Calculated properties

Task: estimate the GGA-PBE result for MoTeSe (P63mc).
Answer: hole mass (harmonic mean over directions) 1.053 m_e

Task: estimate the HSE06 hybrid DFT result for a two-dimensional structure of MoSSe (parallel bilayer, S-on-Mo stacking).
Answer: calculated band gap 1.44 eV

Q: What does GGA-PBE give for YLuO3 (P3m1) (3 + 3 superlattice)?
A: The mean electron effective mass is 0.47 electron masses.

Task: estimate the LDA (VWN) result for ordered SnS0.5Se0.5 (Pmn21).
Answer: calculated band gap 0.64 eV

When Fe0.5Ni0.5 (alloy, Fm-3m) is measured, the saturation moment per atom is 1.69 μB (experimental value quoted from Swartzendruber et al.).
Task: estimate the RPBE result for L10 FeNi.
Answer: net magnetic moment 1.64 μB per atom

Q: What does HSE06 hybrid DFT give for a sheet of MoTe2 (two layers, parallel, Te over a hollow)?
A: The calculated band gap is 1.48 eV.

Q: What does MACE-MPA-0+D3(BJ) (machine-learned potential) give for ordered Na0.5Li0.5TaO3 (R3)?
A: The bulk modulus is 124 GPa.

Task: estimate the PET-OMat-S (machine-learned potential) result for NbMoNi6 (P21/m) (2 + 2 superlattice).
Answer: volume 12.1 Å³ per atom

Task: estimate the DFT-LDA result for Zn2GeSe2S2 (Fmm2) (3 + 3 superlattice).
Answer: formation energy -0.57 eV per atom

Q: What does GGA-PBEsol give for ordered Sc0.5In0.5N (P3m1) ((1,1) superlattice)?
A: The formation energy is -0.87 eV per atom.

Experiment gives Co (Fm-3m) a volume of 11.13 Å³/atom (291 K, diffraction).
Task: estimate the GGA-PBE result for cobalt (Fm-3m).
Answer: volume 10.9 Å³ per atom

Q: What does PET-OMAD-S (machine-learned potential) give for ordered Hf0.5Zr0.5N (C2/m)?
A: The volume is 11.6 Å³ per atom.

Task: estimate the LDA (VWN) result for NiPtFeMn (R3m) (remark: not the ground state).
Answer: spin polarisation near the Fermi level -9.05 % and largest spin moment on one atom 2.777 μB

Q: What does GGA-PBEsol give for GeSiAs2O (Cc)?
A: The formation energy is -0.54 eV per atom.

Task: estimate the SevenNet-l3i5 (machine-learned potential) result for Zr2Hf2H7O (Cmm2) ((1,1) superlattice).
Answer: volume 9.7 Å³ per atom

Measurements on BaTiO3 (P4mm) find an electron mass of 6.5 m_e (n-type).
Task: estimate the GGA-PBE result for cubic BTO.
Answer: mean electron effective mass 0.59 electron masses

Task: estimate the GGA-PBE result for PtFe2B3 (Cmcm) (remark: not the ground state).
Answer: formation energy -0.16 eV per atom

Q: What does GGA-PBE give for NiPtPdTiSi4 (Pm) ((2,2) superlattice)?
A: The volume is 14.6 Å³ per atom.

Q: What does DFT-LDA give for a two-dimensional structure of niobium diselenide (180°-twisted bilayer, Se-on-Se stacking)?
A: The work function is 5.82 eV.

Q: What does GGA-PBEsol give for Al2Ga2N2PAs (Pm) (1 + 1 superlattice)?
A: The mean distance from Ga to its nearest neighbour is 2.044 Å and the mean distance from Al to its nearest neighbour is 1.961 Å.

Q: What does PET-OMAD-S (machine-learned potential) give for W6MoTa (R-3m) ((1,1) superlattice)?
A: The formation energy is -0.05 eV per atom.

Task: estimate the PBE0@PBE result for a two-dimensional structure of BiSnSbS4 (bilayer, one layer rotated by 180°, S over deeper-lying S).
Answer: calculated smallest direct gap 1.521 eV

Task: estimate the r2SCAN meta-GGA result for a two-dimensional structure of Bi2SeTe2 (2L, θ = 180°, Te atop Se) (remark: doubtful).
Answer: electron affinity 5.21 eV

Task: estimate the PET-OMAD-S (machine-learned potential) result for MgCdZn2Te4 (P3m1) (1 + 1 superlattice).
Answer: elastic constant C44 13.84 GPa